Calculated properties

crystal & symmetry & case & method & remark & result & experiment \\
\hline
Ir$_{2}$Zr$_{2}$Ca & No. 139 & -1.5% biaxial strain in the (001) plane & DFT (r2SCAN) & - & lowest optical phonon at the zone centre (negative if imaginary) 99.63 cm⁻¹ & - \\
TlLi$_{3}$ & No. 225 & at 3 GPa & DFT-PBEsol & - & lowest optical phonon at the zone centre (negative if imaginary) 217.4 cm⁻¹ & - \\
CuTi$_{5}$ & No. 65 & - & DFT-PBEsol & - & lowest optical phonon at the zone centre (negative if imaginary) 119.9 cm⁻¹ & - \\
C$_{7}$Ge$_{4}$Si & No. 156 & - & DFT (r2SCAN) & - & lowest optical phonon at the zone centre (negative if imaginary) 54.19 cm⁻¹ & - \\
ScNaGeO$_{4}$ & No. 82 & - & SevenNet-l3i5 (machine-learned potential) & - & lowest optical phonon at the zone centre (negative if imaginary) 145.6 cm⁻¹ & - \\
HfSnPtSe6 & Cm & on the lattice of TiSnPtSe6 & HSE06+D3(BJ) & - & calculated smallest direct gap 1.216 eV & - \\
2H-TaS$_{2}$ & - & +1.5% uniaxial strain along [11-20] & HSE06+D3(BJ) & - & lowest optical phonon at the zone centre (negative if imaginary) 34.03 cm⁻¹ & - \\
ordered BeCd$_{0.5}$Hg$_{0.5}$S$_{2}$ & No. 82 & - & DD-r2SCANH & - & calculated smallest direct gap 3.272 eV & - \\
In$_{4}$HgAs$_{4}$Se & No. 160 & - & PET-MAD-S 1.6 (machine-learned potential) & - & bulk modulus 54 GPa & - \\
SnMoW & No. 139 & +0.5% biaxial strain in the (001) plane & DFT (r2SCAN) & without LO-TO splitting & highest zone-center phonon frequency 252 cm⁻¹ & - \\
B2 FeCo & No. 221 & +2.4% biaxial strain in the (110) plane & MEAM (force field) & - & energy relative to the unstrained cell 16.40 meV/atom; mean in-plane stress, positive in tension 8.869 GPa & - \\
LaPdSi & P-6m2 & -1.2% uniaxial strain along [1-100] & LAK & - & volume 23.3 Å³ per atom & - \\
Ge3Si5 & R3m & - & Tersoff (force field) & without LO-TO splitting & highest zone-center phonon frequency 513 cm⁻¹ & - \\
In3NAs2 & P3m1 & - & MS0 & - & calculated band gap 0.00 eV & - \\
W$_{2}$InNaO$_{8}$ & No. 164 & - & PET-OMat-S (machine-learned potential) & - & volume 17.1 Å³ per atom & W2InNaO8 (P2/c): volume = 12.27 Å³/atom (diffraction) \\
C$_{5}$N$_{4}$ & No. 161 & at 0.5 GPa & PBEsol+D3(BJ) & - & calculated smallest direct gap 5.354 eV & - \\